Calculated properties

Calculations on Ti3SnN [Pm-3m] with r2SCAN yield a largest local moment of 0.58 μB, a saturation magnetisation μ_0M_s of 0.45 T, an abs(P(EF)) of 30 % and an energy of the lowest non-ferromagnetic order relative to the ferromagnetic state of 14 meV per magnetic atom.
Calculations on A15 Cr3Ge with r2SCAN yield a largest local moment of 2.05 μB, a saturation magnetisation μ_0M_s of 0.00 T, an abs(P(EF)) of 0.00 % and an energy of the lowest non-ferromagnetic order relative to the ferromagnetic state of -74 meV per magnetic atom.
When NaMnO2 (C2/m) is measured, the ordered moment is 2.92 μB (for Mn, neutron powder diffraction). Calculations on NaMnO2 [Pmmn] with r2SCAN+U yield a largest local moment of 3.31 μB, a saturation magnetisation μ_0M_s of 0.00 T and an energy of the lowest non-ferromagnetic order relative to the ferromagnetic state of -75 meV per magnetic atom.
With r2SCAN+U, we obtain for magnesium vanadium oxide (Mg2V3O9) [No. 9] a largest local moment of 0.69 μB, a saturation magnetisation μ_0M_s of 0.00 T and an energy of the lowest non-ferromagnetic order relative to the ferromagnetic state of -2 meV per magnetic atom.
Calculations on Sr7W16AsO48 [No. 1] with r2SCAN+U yield a largest local moment of 0.46 μB, a saturation magnetisation μ_0M_s of 0.19 T and an energy of the lowest non-ferromagnetic order relative to the ferromagnetic state of 5 meV per magnetic atom.
Calculations on silver manganese bromide (AgMnBr4) [No. 14] with r2SCAN+rVV10 yield a largest local moment of 3.82 μB, a saturation magnetisation μ_0M_s of 0.00 T and an energy of the lowest non-ferromagnetic order relative to the ferromagnetic state of -8 meV per magnetic atom.
Calculations on K2MnP2 [Ibam] with r2SCAN (remark: the magnetic order is undecided) yield a largest local moment of 3.06 μB, a saturation magnetisation μ_0M_s of 0.25 T, an abs(P(EF)) of 99 % and an energy of the lowest non-ferromagnetic order relative to the ferromagnetic state of 3 meV per magnetic atom.
Calculations on ZnNiGe2O6 [No. 15] with HSE06 yield a largest local moment of 1.73 μB, a saturation magnetisation μ_0M_s of 0.00 T and an energy of the lowest non-ferromagnetic order relative to the ferromagnetic state of -2 meV per magnetic atom.
Calculations on cerium copper germanide (Ce3Cu4Ge4) [No. 71] with r2SCAN (remark: the magnetic order is undecided) yield a largest local moment of 0.83 μB, a saturation magnetisation μ_0M_s of 0.00 T and an abs(P(EF)) of 0.00 %.
With HSE06, we obtain for La8RuV7O32 [P1] (remark: the magnetic order is undecided) a largest local moment of 0.46 μB and a saturation magnetisation μ_0M_s of 0.02 T.
Calculations on CoMo3Sb4O4F36 [No. 1] with r2SCAN+U+rVV10 (remark: the magnetic order is undecided) yield a largest local moment of 1.13 μB, a saturation magnetisation μ_0M_s of 0.05 T and an energy of the lowest non-ferromagnetic order relative to the ferromagnetic state of 0.0 meV per magnetic atom.
With r2SCAN, we obtain for plutonium osmium silicide (PuOsSi) [No. 62] a largest local moment of 4.52 μB, a saturation magnetisation μ_0M_s of 0.00 T, an abs(P(EF)) of 0.00 % and an energy of the lowest non-ferromagnetic order relative to the ferromagnetic state of -15 meV per magnetic atom.
Calculations on Sr7CaMn4Sb4O24 [I-4] with HSE06 (remark: the magnetic order is undecided) yield a largest local moment of 3.29 μB, a saturation magnetisation μ_0M_s of 0.38 T and an energy of the lowest non-ferromagnetic order relative to the ferromagnetic state of 0.0 meV per magnetic atom.
With r2SCAN+U+rVV10, we obtain for BaMnTeO6 [P312] a largest local moment of 2.62 μB, a saturation magnetisation μ_0M_s of 0.00 T and an energy of the lowest non-ferromagnetic order relative to the ferromagnetic state of -1 meV per magnetic atom.
With r2SCAN, we obtain for Mn2NiPtSb2 [I-42d] a largest local moment of 4.00 μB, a saturation magnetisation μ_0M_s of 0.86 T, an abs(P(EF)) of 48 % and an energy of the lowest non-ferromagnetic order relative to the ferromagnetic state of 136 meV per magnetic atom.
Calculations on Na4Ni5O10 [P-1] with r2SCAN+U+rVV10 (remark: the magnetic order is undecided) yield a largest local moment of 1.66 μB, a saturation magnetisation μ_0M_s of 0.00 T and an energy of the lowest non-ferromagnetic order relative to the ferromagnetic state of -3 meV per magnetic atom.
With r2SCAN+rVV10, we obtain for mercury cadmium tantalum selenide (Hg3Cd8TaSe12) [No. 1] a largest local moment of 0.96 μB, a saturation magnetisation μ_0M_s of 0.00 T, an abs(P(EF)) of 0.00 % and an energy of the lowest non-ferromagnetic order relative to the ferromagnetic state of -5 meV per magnetic atom.
Experiment gives Sr2IrO4 (I41/acd) an ordered moment of 0.3 μB (for Ir) and a saturation moment per atom of 0.02 μB (weak ferromagnetic moment from spin canting, approximate). Calculations on strontium iridium oxide (Sr2IrO4) [No. 139] with r2SCAN (remark: the magnetic order is undecided) yield a largest local moment of 0.43 μB, a saturation magnetisation μ_0M_s of 0.11 T, an abs(P(EF)) of 66 % and an energy of the lowest non-ferromagnetic order relative to the ferromagnetic state of 0.0 meV per magnetic atom.
Measurements on DyZrSb (I4/mmm) find an ordered moment of 4.6 μB (powder, for Dy, 2 K, neutron diffraction). With r2SCAN, we obtain for dysprosium zirconium antimonide (DyZrSb) [No. 139] (remark: 4f moments left out; the magnetic order is undecided) a largest local moment of 0.05 μB, a saturation magnetisation μ_0M_s of 0.03 T, an abs(P(EF)) of 11 % and an energy of the lowest non-ferromagnetic order relative to the ferromagnetic state of 0.0 meV per magnetic atom.
Calculations on cerium nickel carbide (CeNiC2) [No. 38] with r2SCAN (remark: the magnetic order is undecided) yield a largest local moment of 0.76 μB, a saturation magnetisation μ_0M_s of 0.00 T and an abs(P(EF)) of 0.00 %.
Calculations on CrCd16Sn15As24P8 [No. 1] with r2SCAN+rVV10 yield a largest local moment of 2.43 μB, a saturation magnetisation μ_0M_s of 0.00 T and an energy of the lowest non-ferromagnetic order relative to the ferromagnetic state of -3 meV per magnetic atom.
Calculations on NiGa7Si8O28 [No. 1] with PBE0 (remark: the magnetic order is undecided) yield a largest local moment of 2.08 μB and a saturation magnetisation μ_0M_s of 0.07 T.
With r2SCAN+U, we obtain for gadolinium nickel oxide (GdNi7O12) [No. 204] (remark: the magnetic order is undecided) a largest local moment of 6.94 μB, a saturation magnetisation μ_0M_s of 0.87 T, an abs(P(EF)) of 100 % and an energy of the lowest non-ferromagnetic order relative to the ferromagnetic state of 1 meV per magnetic atom.
With r2SCAN, we obtain for tungsten molybdenum manganese boride (W2MoMn3B4) [No. 38] (remark: the magnetic order is undecided) a largest local moment of 2.45 μB, a saturation magnetisation μ_0M_s of 0.00 T, an abs(P(EF)) of 0.00 % and an energy of the lowest non-ferromagnetic order relative to the ferromagnetic state of -5 meV per magnetic atom.